Calculations on HfTa2Ru3 in P4/mmm with PBEsol (remark: without LO-TO splitting) yield an ω_max(Γ) of 175 cm⁻¹. Calculations on ordered Cs₁.₅Rb₀.₅S in P4̄m2, No. 115 with PBEsol (remark: without LO-TO splitting) yield an ω_max(Γ) of 176 cm⁻¹. With optB86b-vdW, we obtain for TaCo in Pm3̄m, No. 221 (remark: not the ground state; without LO-TO splitting) an ω_max(Γ) of 176 cm⁻¹. With r2SCAN, we obtain for ZnCdSn2P2As2 in C2 (+2% uniaxial strain along [001]) (remark: without LO-TO splitting) an ω_max(Γ) of 326 cm⁻¹. Calculations on Ru₃AgCu₂ in P4/mmm, No. 123 with PBEsol (remark: without LO-TO splitting) yield an ω_max(Γ) of 254 cm⁻¹. With PET-OMat-S (machine-learned potential), we obtain for Ga₃Al₂N₄P in Cm, No. 8 (+1% biaxial strain in the (010) plane) (remark: without LO-TO splitting) an ω_max(Γ) of 642 cm⁻¹. With PET-OMat-S (machine-learned potential), we obtain for MoRu3Al2 in Cmmm (remark: without LO-TO splitting) an ω_max(Γ) of 327 cm⁻¹. With PET-OMAD-S (machine-learned potential), we obtain for ordered ZnSe₀.₅Te₀.₅ in I4̄2d, No. 122 (remark: without LO-TO splitting) an ω_max(Γ) of 212 cm⁻¹. With SevenNet-0 (machine-learned potential), we obtain for ordered Hf₀.₅Zr₀.₅N in P3̄m1, No. 164 (remark: without LO-TO splitting) an ω_max(Γ) of 622 cm⁻¹. Calculations on RbRuF₆ in R3̄m, No. 166 with MACE-MPA-0 (machine-learned potential) (remark: without LO-TO splitting) yield an ω_max(Γ) of 608 cm⁻¹. With PBEsol, we obtain for LiMgLaPd₂ in I4̄m2, No. 119 (-0.8% uniaxial strain along [100]) (remark: without LO-TO splitting) an ω_max(Γ) of 392 cm⁻¹. With r2SCAN, we obtain for C40 VSi2 in P6222 (-1.2% uniaxial strain along [11-20]) (remark: without LO-TO splitting) an ω_max(Γ) of 430 cm⁻¹. With HSE06, we obtain for InGaAsBi in P3m1, No. 156 (on the lattice of InGaPBi) (remark: without LO-TO splitting) an ω_max(Γ) of 254 cm⁻¹. With PBEsol, we obtain for Au₂SiS₃ in Cc, No. 9 (on the lattice of Au2GeS3) (remark: without LO-TO splitting) an ω_max(Γ) of 535 cm⁻¹. Calculations on V₂Se in P4/nmm, No. 129 (on the lattice of V2Te) with vdW-DF3-opt1 (remark: without LO-TO splitting) yield an ω_max(Γ) of 320 cm⁻¹. With MACE-MPA-0+D3(BJ) (machine-learned potential), we obtain for IF3 in Cmc21 (remark: doubtful: it relaxed to a cell whose proportions differ from the given one's by over 8%; without LO-TO splitting) an ω_max(Γ) of 573 cm⁻¹. Calculations on GeSe in P3m1 with LDA (remark: doubtful: it relaxed to a cell whose proportions differ from the given one's by over 8%; without LO-TO splitting) yield an ω_max(Γ) of 240 cm⁻¹. Experimentally, GeSe (gamma, hexagonal layered, P63mc) has a highest zone-centre phonon of 269 cm⁻¹ (Raman spectroscopy). With PBEsol, we obtain for YCuP in P6̄2m, No. 189 (remark: without LO-TO splitting) an ω_max(Γ) of 346 cm⁻¹. With PBEsol, we obtain for FePt₃B₂ in Fmm2, No. 42 (on the lattice of FeNi3B2) (remark: without LO-TO splitting) an ω_max(Γ) of 737 cm⁻¹. Calculations on Ca₂LaSe₃ in Immm, No. 71 with rVV10 (remark: without LO-TO splitting) yield an ω_max(Γ) of 190 cm⁻¹. With PBEsol, we obtain for Pt₅PdSi₃ in Amm2, No. 38 (remark: without LO-TO splitting) an ω_max(Γ) of 391 cm⁻¹. Calculations on ZnSe in P3m1, No. 156 (+2% biaxial strain in the (0001) plane) with r2SCAN (remark: without LO-TO splitting) yield an ω_max(Γ) of 241 cm⁻¹. In the lab, unstrained ZnSe (zincblende, F-43m) shows a highest zone-centre phonon of 207 cm⁻¹ (Raman scattering). With PBEsol, we obtain for Pb₃Hg₃Se₅Te in P3m1, No. 156 (remark: without LO-TO splitting) an ω_max(Γ) of 169 cm⁻¹. Calculations on Nb₄Co₃Ir in I4/mmm, No. 139 with PBEsol (remark: without LO-TO splitting) yield an ω_max(Γ) of 278 cm⁻¹.